Computed values

Calculations on CsMnSb [P4/nmm] with DFT (r2SCAN) yield a G_VRH of 13.31 GPa, a polycrystalline Young's modulus (Hill) of 32.56 GPa, a highest spin moment of any atom of 4.252 Bohr magnetons, a Poisson's ratio from the Hill-averaged bulk and shear moduli of 0.223 and a longitudinal sound velocity vl (polycrystalline) of 2.743 km s⁻¹. In the lab, it shows an ordered moment of 4.31 μB (for Mn, at 10 K, by neutron diffraction).

With DFT (PBEsol), we obtain for AuCu3-type LaPd₃ a G_VRH of 53.56 GPa, a polycrystalline Young's modulus (Hill) of 141.4 GPa, an elastic stiffness c11 of 193.5 GPa, an elastic stiffness c12 of 100.1 GPa, an elastic stiffness c44 of 58.68 GPa and a Poisson's ratio from the Hill-averaged bulk and shear moduli of 0.320.

With MACE-MPA-0 (machine-learned potential), we obtain for L12 HfAl₃ a G_VRH of 68.28 GPa, a polycrystalline Young's modulus (Hill) of 171.3 GPa, an elastic stiffness c11 of 182.6 GPa, an elastic stiffness c12 of 83.18 GPa, an elastic stiffness c44 of 84.44 GPa and a Poisson's ratio from the Hill-averaged bulk and shear moduli of 0.255.

Calculations on In4Sb3P [P-43m] with PET-OMAD-S (machine-learned potential) yield a G_VRH of 19.70 GPa, a polycrystalline Young's modulus (Hill) of 51.89 GPa, an elastic stiffness c11 of 64.34 GPa, an elastic stiffness c12 of 38.63 GPa, an elastic stiffness c44 of 26.24 GPa and a Poisson's ratio from the Hill-averaged bulk and shear moduli of 0.317.